{"compound": "orthorhombic WCoP", "space_group": "Pnma", "system": "(010)-oriented surface, 3.8 Å slab", "method": "MACE-MPA-0 (machine-learned potential)", "surface energy [J/m^2]": 2.23}
{"compound": "ε-Ti2N", "space_group": "P42/mnm", "system": "(100) surface, 7.4 Å film", "method": "SevenNet-l3i5 (machine-learned potential)", "surface energy [J/m^2]": 1.92}
{"compound": "nitratine (NaNO3)", "space_group": "R-3c", "method": "LDA", "calculated largest spacing between adjacent energy levels near the Fermi level [eV]": 2.992, "calculated energy of the lowest unoccupied state relative to the highest occupied state [eV]": 2.992}
{"compound": "hexagonal TiWS2Te2", "space_group": "P-6m2", "system": "neutral W monovacancy (VW), vs. pure elements, 24 atoms/cell", "method": "PBE+D3(BJ)", "E_form [eV]": 5.75}
{"compound": "Ga2TeSe", "space_group": "P-3m1", "system": "sheet, 3 layers", "method": "optB86b-vdW", "remark": "doubtful", "VBM depth below vacuum [eV]": 4.99}
{"compound": "monoclinic ZrO2", "method": "rigid-ion Morse (force field)", "average volume per atom [Å³/atom]": 11.8, "observed": "volume 11.88 Å³/atom (diffraction)"}
{"compound": "monoclinic MnPbCl2I2", "space_group": "P2/m", "system": "two-dimensional crystal, 1L", "method": "PBE+D3(BJ)", "electron affinity [eV]": 4.06}
{"compound": "tetragonal WCaPbBaO6", "space_group": "I-4", "method": "PBE", "heat of formation [eV atom⁻¹]": -2.41}
{"compound": "hexagonal Pt5Y", "space_group": "P6/mmm", "method": "LDA", "heat of formation [eV atom⁻¹]": -0.67}
{"compound": "rhombohedral Zr2Hf2CN3", "space_group": "R-3m", "system": "W incorporated on the Zr sublattice (WZr), on 1 of 8 sublattice sites", "method": "r2SCAN", "DOS near E_F (about ±0.4 eV) [states/eV per atom]": 0.250}
{"compound": "W2MoSi6", "space_group": "C222", "system": "(001) surface, 6.6 Å film", "method": "r2SCAN", "remark": "doubtful: it includes the strain energy of another functional's geometry", "surface energy [J/m^2]": 2.15}
{"compound": "cubic FeSr2H6", "space_group": "Fm-3m", "system": "(111)-oriented surface, 12.9 Å slab", "method": "PBEsol", "remark": "doubtful", "VBM depth below vacuum [eV]": 2.39}
{"compound": "orthorhombic AlLaO3", "space_group": "Imma", "system": "neutral Al monovacancy (VAl), supercell of 40 atoms", "method": "PBEsol", "remark": "doubtful", "net μ_spin per cell [Bohr magnetons]": 3}
{"compound": "Sn2GeSiO8", "space_group": "I-4", "system": "neutral Si-on-Sn antisite (4-fold site), 24-atom cell", "method": "PBEsol", "average outward relaxation of the first-neighbor shell around the defect [Å]": -0.266, "maximum displacement of a host atom from its unrelaxed position [Å]": 0.362}
{"compound": "CuAg3Cl4", "space_group": "P-43m", "system": "Zn substituting for Cu, 1 in 4", "method": "WC", "remark": "doubtful: it includes the strain energy of another functional's geometry", "energy of substitution [eV]": -0.12}
{"compound": "tetragonal Ti3HfO8", "space_group": "I-42m", "method": "SevenNet-0 (machine-learned potential)", "heat of formation [eV atom⁻¹]": -3.12}
{"compound": "ZrP2", "space_group": "Pnma", "system": "V substituting for Zr, 1 in 8", "method": "PET-OMat-S (machine-learned potential)", "energy of substitution [eV]": 2.07}
{"compound": "NbWTi2O8", "space_group": "Pm", "system": "F substituting for O (site 7 of 8), 6.25% F", "method": "PBE", "DOS near E_F (about ±0.4 eV) [states/eV per atom]": 0.372}
{"compound": "SnSiGe2", "space_group": "R3m", "system": "C substituting for Ge (next to 1 Si and 3 Sn), 6.25% C", "method": "LAK", "DOS near E_F (about ±0.4 eV) [states/eV per atom]": 0.044}
{"compound": "monoclinic SnHfS2Se2", "space_group": "Pm", "method": "SevenNet-0+D3(BJ) (machine-learned potential)", "Voigt–Reuss–Hill shear modulus [GPa]": 18.45, "polycrystalline Young's modulus (Hill) [GPa]": 47.54, "Poisson's ratio (Voigt–Reuss–Hill average)": 0.288}
{"compound": "monoclinic Cu5Ni", "space_group": "C2/m", "system": "(110)-oriented surface, 9.8 Å slab", "method": "LDA", "calculated VBM–CBM gap [eV]": 0.00}
{"compound": "tetragonal Al5Mn2", "space_group": "P4/mbm", "system": "(100)-oriented surface, 4.4 Å slab", "method": "PBEsol", "DOS near E_F (about ±0.2 eV) [states/eV per atom]": 0.768, "spin polarization near E_F [%]": -18.98, "maximum local spin moment [Bohr magnetons]": 2.705}
{"compound": "monoclinic Ga3In2N5", "space_group": "C2", "system": "neutral N monovacancy (VN) (site 1 of 3), supercell of 30 atoms", "method": "PBEsol", "average outward relaxation of the first-neighbor shell around the defect [Å]": -0.001, "maximum displacement of a host atom from its unrelaxed position [Å]": 0.296}
{"compound": "rhombohedral CaSrSTe", "space_group": "R3m", "system": "(11-20)-oriented surface, 8.8 Å slab", "method": "PBE", "VBM depth below vacuum [eV]": 4.39}
{"compound": "cubic Cd3ZnO4", "space_group": "P-43m", "method": "r2SCAN", "remark": "doubtful: it includes the strain energy of another functional's geometry", "alloy formation enthalpy from the F-43m parent compounds CdO and ZnO [meV per atom]": 13.27}
{"compound": "tetragonal Zr2HfN3", "space_group": "I4/mmm", "method": "PBE", "DOS near E_F (about ±0.4 eV) [states/eV per atom]": 0.325}
{"compound": "rhombohedral AlGaIn2O6", "space_group": "R3", "system": "neutral In-on-Al antisite (InAl), vs. pure elements, 40 atoms/cell", "method": "PBE", "remark": "doubtful", "E_form [eV]": 4.11}
{"compound": "CsCl-type NiBe", "method": "PBEsol", "heat of formation [eV atom⁻¹]": -0.49}
{"compound": "spinel Ga2MgO4", "space_group": "Fd-3m", "method": "PBEsol", "mean electronic dielectric constant ε_∞": 3.678, "directionally averaged long-wavelength refractive index": 1.918, "refractive index difference n_e − n_o": 0.000, "observed": "refractive index 1.869 (spinel, single crystal, at 800 nm, ellipsometry)"}
{"compound": "monoclinic Y2In3Sc3N8", "space_group": "Pm", "method": "PBEsol", "average volume per atom [Å³/atom]": 12.5}
{"compound": "tetragonal Nb3Ta2CN4", "space_group": "I4/mmm", "system": "(110)-oriented surface, 8.8 Å slab", "method": "PBEsol", "work function φ [eV]": 3.37}
{"compound": "InBr3", "space_group": "C2/m", "system": "sheet, 1 layer", "method": "HSE06@PBE", "electron affinity [eV]": 3.94}